triclinic RbY$_{3}$In$_{2}$Se$_{6}$ [P$\bar{1}$] was studied in r2SCAN+rVV10, where its average volume per atom equals 29.2 Å^3/atom. orthorhombic TaW$_{2}$Mo [Immm] was studied in r²SCAN, where its average volume per atom equals 16.3 Å^3/atom. monoclinic LiAgCd$_{2}$Ga$_{2}$S$_{6}$ [Pc] was studied in HSE06, where its average volume per atom equals 22.5 Å^3/atom. Within r²SCAN, Mg2AlSbO6 [R3] is found to have an average volume per atom of 10.2 Å^3/atom. Within PBEsol, cubic Ir$_{2}$ZnGe [Fm$\bar{3}$m] is found to have an average volume per atom of 13.7 Å^3/atom. Mn2AuTe6 [No. 61] was studied in r²SCAN, where its average volume per atom equals 27.7 Å^3/atom. Within r2SCAN+U+rVV10, monoclinic Na$_{2}$Li$_{3}$Fe$_{5}$O$_{10}$ [P2$_{1}$/m] is found to have an average volume per atom of 9.6 Å^3/atom. Within r2SCAN+rVV10, Ag2NiFeSe4 [I-4] is found to have an average volume per atom of 22.8 Å^3/atom. Within r2SCAN+U, monoclinic La$_{2}$NiO$_{3}$F$_{2}$ [C2/c] is found to have an average volume per atom of 13.4 Å^3/atom. Within r²SCAN, tetragonal CaCoRuSi$_{2}$ [I$\bar{4}$m2] is found to have an average volume per atom of 15.9 Å^3/atom. Within r²SCAN, tetragonal Sc$_{3}$Ga$_{2}$ [P4/mbm] (spin polarization neglected) is found to have an average volume per atom of 20.6 Å^3/atom. As measured, Sc3Ga2 (I4/mcm) has a volume of 20.35 Å³/atom (diffraction). Within r²SCAN, LiCu5P2S8 [Pm] is found to have an average volume per atom of 17.5 Å^3/atom. Within r²SCAN, orthorhombic V$_{5}$Ru [Cmmm] is found to have an average volume per atom of 13.2 Å^3/atom. Within r²SCAN, Cs2MgZn2Te4 [Ibam] is found to have an average volume per atom of 36.4 Å^3/atom. Within r²SCAN, rhombohedral ScHf$_{4}$N$_{5}$ [R$\bar{3}$m] is found to have an average volume per atom of 11.5 Å^3/atom. Within r²SCAN, Mg7Ge9O24 [P2] is found to have an average volume per atom of 11.2 Å^3/atom.